Formula  Symmetry  Case  lab value  Method  Computed smallest direct gap [eV]
hexagonal NaNbSe2 (sodium niobium selenide)  P63/mmc  -  -  GW (G0W0 from PBE)  1.597
rhombohedral Mg2PI  R-3m  -  -  HSE06@PBE  2.251
zincblende CdS  -  -  band gap 2.42 eV (sphalerite, 298 K)  r²SCAN+D3(BJ)  1.567
B3 BeS  -  at 9 GPa  -  HSE06@PBE  6.831
rhombohedral RbO3I  R3m  -  band gap 4.0 eV (powder)  HSE06@PBE  3.843
tetragonal ScYN2 (scandium yttrium nitride)  P4/nmm  -  -  LAK  0.658
rhombohedral KLaTe2 (potassium lanthanum telluride)  R-3m  -  -  hybrid DFT (HSE06)  2.836
rhombohedral CdCl2 (cadmium chloride)  R-3m  -  band gap 6.4 eV (single crystal, near-normal-incidence reflectance)  hybrid DFT (HSE06)  5.068
AlBNP  P3m1  -1.5% uniaxial strain along [1-100]  -  GW (G0W0 from PBE)  2.277
tetragonal AlBP2  P-4m2  +2% uniaxial strain along [100]  -  GLLB-SC  1.060
trigonal GaAl2NP2  P3m1  -  -  PBE0  1.600
zincblende ZnSe  -  +2% biaxial strain in the (110) plane  unstrained ZnSe (F-43m): band gap 2.69 eV (bulk, UV-Vis absorption)  HSE03  2.057
alpha-alane (AlH3)  -  -  optical gap 3.72 eV (powder, UV-vis diffuse reflectance absorption edge)  GW (G0W0 from PBE)  4.709
3R-AgInO2  -  at 4 GPa  AgInO2 (3-layer polytype, R-3m) at ambient pressure: smallest direct gap 3.0 eV (powder, diffuse reflectance)  SCAN  1.566
GaAlN2  R3m  -  -  PBE0@PBE  4.665
zincblende CdTe  -  -  band gap 1.47 eV (direct)  hybrid DFT (HSE06)  1.589
high-pressure rhombohedral KO3Cl  -  -  KO3Cl (P21/m): band gap 8.0 eV (reflection and photoemission yield spectra)  HSE06@PBE  6.762
rocksalt MgO  -  +3% shear strain between [110] and [001]  unstrained MgO (rock-salt, Fm-3m): band gap 7.8 eV (approximate)  GW (G0W0 from PBE)  7.036
fluorite TiO2  Fm-3m  -  TiO2 (anatase, I41/amd): smallest direct gap 3.98 eV (experiment quoted from earlier work)  DFT-LDA  1.728
ZB InP  -  +2% biaxial strain in the (110) plane  unstrained InP (F-43m): band gap 1.29 eV (298 K)  GW (G0W0 from PBE)  0.945
3C-SiC  F-43m  +4.5% uniaxial strain along [111], other dimensions held  unstrained SiC (cubic, F-43m): smallest direct gap 6.0 eV (300 K)  hybrid DFT (HSE06)  5.395
tetragonal Ga2AlN3 (gallium aluminum nitride)  I-4m2  on the lattice of In2AlN3  Ga2AlN3 (alloy, P63mc): band gap 4.09 eV (film, photoluminescence peak)  GW (G0W0 from PBE)  1.875
rutile GeO2  P42/mnm  -  band gap 4.68 eV (rutile)  DFT (PBEsol)  1.561
B4 ZnO  -  at 8 GPa  ZnO (P63mc) at ambient pressure: band gap 3.2 eV (300 K)  DFT (PBEsol)  0.789